Simulation summary

DFT (PBE) predicts that Cu6PtRh (#187) has a ΔH_f of 0.0 eV atom⁻¹. WC predicts that SnO2 (#154) (remark: doubtful: it includes the strain energy of another functional's geometry) has a ΔH_f of -1.3 eV atom⁻¹. In the lab, SnO2 (tetragonal, P42/mnm) shows a formation enthalpy of -580.7 kJ/mol (298 K). DFT (LDA) predicts that AlAuS2 (#164) has a ΔH_f of -0.5 eV atom⁻¹. DFT (PBE) predicts that ordered Mg0.5Zn0.5Te (#115) has a ΔH_f of -0.7 eV atom⁻¹. PET-OMat-S (machine-learned potential) predicts that TaWCN (P3m1) has a ΔH_f of -0.6 eV atom⁻¹. PBE+U predicts that Eu2Pt7In16 (Cmmm) has a ΔH_f of -0.5 eV atom⁻¹. DFT (PBEsol) gives Tl3AsO3 (#160) a ΔH_f of -0.9 eV atom⁻¹. DFT (PBE) gives WNb (#221) (remark: doubtful: it includes the strain energy of another functional's geometry) a ΔH_f of 0.0 eV atom⁻¹. DFT (PBEsol) gives GaSc4Y2N7 (#160) (remark: doubtful: it includes the strain energy of another functional's geometry) a ΔH_f of -1.9 eV atom⁻¹. PBE+D3(BJ) gives InB3N2P2 (P3m1) a ΔH_f of -0.1 eV atom⁻¹. DFT (PBEsol) predicts that Ag5Au3 (#6) has a ΔH_f of 0.0 eV atom⁻¹. AM05 predicts that ordered Li0.5Na0.5Br (#123) (remark: doubtful: it includes the strain energy of another functional's geometry) has a ΔH_f of -1.5 eV atom⁻¹. DFT (PBE) predicts that MgNb2O6 (P42/mnm) has a ΔH_f of -2.7 eV atom⁻¹. Experimentally, MgNb2O6 (Pbcn) has a formation enthalpy of -2576 kJ/mol (powder, DSC heat of reaction of MgO with Nb2O5). DFT (r2SCAN) predicts that ordered BaZr0.5Ti0.5O3 (#99) (remark: doubtful: it includes the strain energy of another functional's geometry) has a ΔH_f of -3.5 eV atom⁻¹. DFT (PBE) gives ordered Na0.75Rb0.25F (#221) a ΔH_f of -2.5 eV atom⁻¹. DFT (PBE) gives Mn3Cu9Pr2P7 (#6) a ΔH_f of -0.4 eV atom⁻¹.